crystal; space group; system; method; remark; result; lab value
Ga2Cu2Ca; P4/nmm, #129; -; DFT (r2SCAN); -; calculated Eg 0.00 eV; -
CuAu-ordered GaAlAs2; P-4m2; (112) surface; r2SCAN+rVV10; -; ionization potential 5.41 eV; -
MgHg2S3; Imm2; interstitial Ni; the study of a defect in HSE06 (with r2SCAN+rVV10's lattice and size correction); -; deepest defect transition level measured from the nearer of the VBM and CBM (HSE06) 0.72 eV; -
Fe3Co5; Cmmm; -; DFT (r2SCAN); -; net magnetic moment μ 2.28 μB/atom; -
GaSiO3; I4_1/a, #88; -; hybrid DFT (HSE06); -; "calculated lowest direct bandgap 4.43 eV; calculated fundamental gap including spin–orbit effects 4.41 eV"; -
CuAu-I-type GaSb0.5As0.5; -; -; r2SCAN+rVV10, at 300 K with vibrations; -; mean atomic volume at T = 300 K (r²SCAN, lattice vibrations included) 25.58 Å3/atom; -
SrIn2Se4; Fddd; -; r2SCAN+rVV10; -; enthalpy of formation -1.21 eV/atom; -
Os2Mn3Si3; P6_3/mcm, #193; -; DFT (r2SCAN); -; "D_calc 9.46 g/cm³; energy relative to competing phases 151 meV/atom; E_coh 5.19 eV/atom; electronic DOS g(EF) 0.44 per eV per atom"; -
In2Zn2O5; R3m, #160; -; DFT (r2SCAN); -; mean atomic volume 12.9 Å3/atom; -
BaLa2ZnO5; I4/mcm; -; G0W0 with the Bethe-Salpeter equation (from r2SCAN); estimated for the indirect exciton, with the direct one at 5.12 eV; calculated optical gap E_opt from G_0W_0 plus the Bethe-Salpeter equation 4.87 eV; optical gap 4.7 eV (roughly, from a Tauc plot for an indirect gap, at an unstated temperature, by diffuse reflectance, on a powder)
Ti3Co5; Cmmm; -; DFT (r2SCAN); -; calculated Eg 0.00 eV; -
Nb3BiO9; P2_1/m, #11; carriers: electrons; hybrid DFT (HSE06); -; smallest HSE06 direct gap between the first and second conduction bands near the band edge (up to 5 eV) 0.06 eV; -
CdAsP; Pna2_1, #33; -; a search for surface states (r2SCAN); may differ on a face or cut of like energy; calculated Eg(surface, semilocal) 1.43 eV; -
delta-WO3; -; Mg_i; a hydrogen-like model (on r2SCAN's band mass); a hydrogen-like estimate; deepest defect energy level (above the VBM or below the CBM, whichever is closer) 0.04 eV; -
Co2Ir; Cmcm; (010) surface, no spin; r2SCAN+rVV10; -; work function 5.32 eV; -
orthorhombic In2Ba2O5; -; La_Ba; a hydrogen-like model (on r2SCAN's band mass); a hydrogen-like estimate; "deepest defect transition level measured from the nearer of the VBM and CBM (HSE06) 0.02 eV; HSE06 depth of the La donor level below the CBM 0.02 eV"; -